crystal, space group, system, functional, remark, result, experiment
fluorite-type NiSi2, -, -, LDA, -, elastic stiffness c44 78.44 GPa, -
Y3AlP4, "Pm-3m, no. 221", -, WC, -, electronic density of states near the Fermi level (within about 0.2 eV) 0.195 states/eV per atom, -
CuInI4, "R-3m, no. 166", "(0001) biaxial strain, ε = -3%", PBE+D3(BJ), -, ε_zz (z normal to the (0001) plane) 2.563 %, -
natrite (Na2CO3), -, "(010) biaxial strain, ε = +2%", r2SCAN, -, total energy per atom referenced to zero strain 2.489 meV per atom; ⟨σ_∥⟩ (tension positive) 1.790 GPa, -
H2PbAlO2F3, "P-1, no. 2", "(001) biaxial strain, ε = +2.4%", PBE, -, mean atomic volume 11.9 A^3/atom, unstrained H2PbAlO2F3 (P-1): volume 11.03 Å³/atom (diffraction)
Bi2AlFeO6, "R3, no. 146", uniaxial strain ε = +1.5% along [0001], PBEsol, not the ground state, mean atomic volume 11.9 A^3/atom, -
NaLiTe, "P4/nmm, no. 129", -, r2SCAN, -, static dielectric constant 10.0, -
CdSnO2, "P4mm, no. 99", -, rev-vdW-DF2, -, computed minimum direct energy gap 1.078 eV, -